{"formula": "InGa2Te3", "sg": "C2/m", "xc": "HSE06", "calculated least direct gap [eV]": 1.63, "calculated band gap with spin-orbit coupling [eV]": 1.54}
{"formula": "ZrGeTe4", "sg": "Cmc21, No. 36", "xc": "HSE06+D3", "calculated least direct gap [eV]": 0.64, "calculated band gap with spin-orbit coupling [eV]": 0.43, "density [g/cm³]": 6.85, "energy above competing phases [meV/atom]": -19, "expt.": "band gap 0.5 eV (photoresponse onset)"}
{"formula": "HgMg3S4", "sg": "P-43m, No. 215", "xc": "HSE06", "calculated least direct gap [eV]": 2.98, "calculated band gap with spin-orbit coupling [eV]": 2.94}
{"formula": "InKSb4", "sg": "Pnma, No. 62", "xc": "HSE06", "calculated least direct gap [eV]": 0.73, "calculated band gap with spin-orbit coupling [eV]": 0.58}
{"formula": "calcite-type SrCO3", "sg": "R-3c, No. 167", "xc": "HSE06", "calculated least direct gap [eV]": 6.64, "calculated band gap with spin-orbit coupling [eV]": 6.50, "density [g/cm³]": 3.38, "energy above competing phases [meV/atom]": 29, "expt.": "SrCO3 (strontianite, Pnma): density 3.78 g/cm³ (from specific gravity)"}
{"formula": "YbCs2Cl4", "sg": "I4/mmm, No. 139", "xc": "HSE06", "calculated least direct gap [eV]": 2.83}
{"formula": "In3AuP2Te2", "sg": "P-4m2, No. 115", "xc": "HSE06", "calculated least direct gap [eV]": 0.15, "calculated band gap with spin-orbit coupling [eV]": 0.00}
{"formula": "In2Se5", "sg": "C2/m, No. 12", "xc": "HSE06", "calculated least direct gap [eV]": 1.77}
{"formula": "Ca5SrO6", "sg": "C2/m, No. 12", "xc": "HSE06", "calculated least direct gap [eV]": 5.48}
{"formula": "KMgP", "sg": "P4/nmm", "xc": "HSE06", "calculated least direct gap [eV]": 2.54}
{"formula": "TiW2O8", "sg": "C2/m", "xc": "HSE06", "calculated least direct gap [eV]": 3.80}
{"formula": "CrLi4O5", "sg": "P-1, No. 2", "xc": "HSE06", "calculated least direct gap [eV]": 2.59}
{"formula": "SnSb2Te4", "sg": "R-3m, No. 166", "xc": "HSE06", "calculated least direct gap [eV]": 0.46}
{"formula": "Al2GaP3", "sg": "Cc, No. 9", "xc": "HSE06", "calculated least direct gap [eV]": 2.63}
{"formula": "Lu2O2S", "sg": "P-3m1, No. 164", "xc": "HSE06", "calculated least direct gap [eV]": 4.29, "expt.": "optical gap 4.48 eV (at an unstated temperature, by diffuse reflectance, on a powder)"}
{"formula": "cubic ZrPbO3", "sg": "Pm-3m, No. 221", "xc": "B3LYP", "calculated least direct gap [eV]": 3.93, "density [g/cm³]": 7.84, "energy above competing phases [meV/atom]": 106, "expt.": "density 7.9826 g/cm³ (cubic perovskite, 520 K, X-ray density from lattice constant)"}
{"formula": "TaCs3O4", "sg": "Pnma, No. 62", "xc": "HSE06", "calculated least direct gap [eV]": 5.16}
{"formula": "InHgCuTe3", "sg": "Cm, No. 8", "xc": "HSE06", "calculated least direct gap [eV]": 0.55}
{"formula": "MoTeSe", "sg": "P-3m1", "xc": "HSE06", "calculated least direct gap [eV]": 1.62}
{"formula": "AlMg2AgSe4", "sg": "Pmn21, No. 31", "xc": "HSE06", "calculated least direct gap [eV]": 3.00, "density [g/cm³]": 4.04, "energy above competing phases [meV/atom]": -3}
{"formula": "TaInO4", "sg": "Cmcm, No. 63", "xc": "HSE06", "calculated least direct gap [eV]": 5.04}
{"formula": "AgGe2Te3", "sg": "P-1, No. 2", "xc": "HSE06", "calculated least direct gap [eV]": 1.09}
{"formula": "MoScO4", "sg": "P-1, No. 2", "xc": "PBE0", "calculated least direct gap [eV]": 2.77, "density [g/cm³]": 4.98}
{"formula": "ScY5N6", "sg": "C2/m, No. 12", "xc": "HSE06", "calculated least direct gap [eV]": 1.56, "calculated band gap with spin-orbit coupling [eV]": 1.03, "density [g/cm³]": 5.66, "energy above competing phases [meV/atom]": 35}
{"formula": "BiAlCdTe", "sg": "Pmn21, No. 31", "xc": "HSE06", "calculated least direct gap [eV]": 0.78}
{"formula": "ScSiTe3", "sg": "P-31m, No. 162", "xc": "HSE06", "calculated least direct gap [eV]": 1.67, "calculated band gap with spin-orbit coupling [eV]": 0.97}
{"formula": "SrK2P4O12", "sg": "I-4, No. 82", "xc": "HSE06", "calculated least direct gap [eV]": 7.70}
{"formula": "alpha-MoZnO4", "xc": "HSE06", "calculated least direct gap [eV]": 5.37, "density [g/cm³]": 4.26, "energy above competing phases [meV/atom]": -23, "expt.": "optical gap 3.96 eV (roughly, as the cut-off of a 2 mm thickness, at an unstated temperature, by optical transmission, on a single crystal), density 4.34 g/cm³"}
{"formula": "CuK2Sb", "sg": "Cmcm, No. 63", "xc": "HSE06", "calculated least direct gap [eV]": 1.98, "calculated band gap with spin-orbit coupling [eV]": 1.75}
{"formula": "HgCu2GeTe2Se2", "sg": "C2, No. 5", "xc": "HSEsol", "calculated least direct gap [eV]": 0.45, "density [g/cm³]": 6.74, "energy above competing phases [meV/atom]": 14}
{"formula": "VMgLiO4", "sg": "Cmcm, No. 63", "xc": "HSE06", "calculated least direct gap [eV]": 5.20, "expt.": "band gap 3.43 eV (powder, UV-Vis diffuse reflectance)"}
{"formula": "Ag2SnSeS2", "sg": "Cmc21", "xc": "HSE06+D3", "calculated least direct gap [eV]": 1.15, "calculated band gap with spin-orbit coupling [eV]": 1.14, "density [g/cm³]": 5.38, "energy above competing phases [meV/atom]": 53}